First-principles data

- C54-titanium disilicide: G0W0@r2SCAN lifetime of electrons at 2 eV by G0W0 11.0 fs, inelastic mean free path of electrons at 2 eV by G0W0 4.1 nm, inelastic mean free path of electrons at 5 eV by G0W0 1.0 nm, lifetime of holes at 2 eV by G0W0 7.7 fs, inelastic mean free path of holes at 2 eV by G0W0 3.99 nm
- GaO3Sc (C2/m), (100) surface: r2SCAN surface energy 0.68 J/m2
- pyrochlore holmium stannate: r2SCAN, without spin-orbit coupling, over all directions mean electron effective mass 0.36 m_e
- Re2Tc (R-3m): r2SCAN, intrinsic part, bands filled at 300 K spin Hall conductivity in r2SCAN with the spin along its own flow 198 ħ/e S/cm, spin Hall conductivity in r2SCAN -316 ħ/e S/cm
- Mg3V4(PO4)6 (P-1): r2SCAN+U shear modulus 69 GPa, Young's modulus 177 GPa
- CoSb2O6 (cobalt antimonate) (P-31m): r2SCAN+U shear modulus 66 GPa, Young's modulus 171 GPa
- SmCrO4 (I41/amd): r2SCAN volume 13.8 Å³/atom; vs lab value: volume = 13.92 Å³/atom (diffraction)
- 1T-SnSe2 (P-3m1): strained cells' levels (r2SCAN, without spin-orbit coupling) electrons' deformation potential 2.0 eV
- FLa3N4Si (Pnma): HSE06 calculated least direct gap 3.14 eV, calculated band gap with spin-orbit coupling 3.03 eV
- NaO3Pa (Pm-3m): HSE06 calculated least direct gap 4.69 eV
- InNb3 (Pm-3n): r2SCAN net magnetic moment 0.00 μB/atom
- CrF6Pd (P-1): Boltzmann equation in the hybrid HSE06 share of the lattice thermal conductivity that is tunnelling between modes at 300 K by the Boltzmann equation in HSE06 3.54 %, mean width of the phonons, as a share of their frequency, at 300 K by the Boltzmann equation in HSE06 2.41 %